Simulation summary

beta-Si3N4(0001), 4.4 Å film by PBE0@PBE → computed smallest direct gap 3.500 eV; vs lab value: bulk Si3N4 (cubic spinel, Fd-3m): band gap = 4.8 eV (powder, soft X-ray absorption and emission spectroscopy)
monoclinic Ga2Al3Sb5(010) (Cm), 8.8 Å film by PBE+D3(BJ) → computed smallest direct gap 0.975 eV
trigonal MoSSe (P-3m1) by HSE06@PBE → computed smallest direct gap 2.200 eV
trigonal GaAlAs2(11-20) (P3m1), 8.0 Å film by PBEsol → computed smallest direct gap 1.630 eV
monoclinic As2Te3 (C2/m), sheet, 2 layers by PBE+D3(BJ) → computed smallest direct gap 0.595 eV; vs lab value: bulk As2Te3 (monoclinic, C2/m): band gap = 1.0 eV (0 K)
γ-SnF2(001), 12.4 Å film by LDA → computed smallest direct gap 4.032 eV
CuGaSSe (Cc) by HSE06 → computed smallest direct gap 1.768 eV; vs lab value: CuGaSSe (I-42d): optical gap = 1.92 eV (temperature not clearly stated, probably 77 K, absorption)
monoclinic SiSn(010) (Cm), 4.2 Å film, hydrogen-capped by PBEsol → computed smallest direct gap 1.755 eV
chalcopyrite CdSnAs2(110), 4.3 Å film by PBE+D3 → computed smallest direct gap 1.176 eV; vs lab value: bulk CdSnAs2 (chalcopyrite, I-42d): band gap = 0.26 eV
tetragonal LiInO2(100) (I4_1/amd), 4.3 Å film by HSE06@PBE → computed smallest direct gap 3.524 eV
trigonal ScAgP2S6 (P-31c), sheet, 1 layer by r2SCAN+D3(BJ) → computed smallest direct gap 2.282 eV
trigonal InAlPSb(11-20) (P3m1), 8.6 Å film by r2SCAN → computed smallest direct gap 1.530 eV